Simulation summary

| Crystal | Symmetry | Case | Method | Result | measured |
|---|---|---|---|---|---|
| WZ AlAs | - | -3% equibiaxial strain in (0001) | PBE+D2 | volume 21.5 Å³/atom | unstrained AlAs (F-43m): volume = 22.67 Å³/atom (diffraction) |
| trigonal ZnIn6GeN8 | P3m1 | - | HSEsol | calculated minimum direct band gap 0.560 eV | - |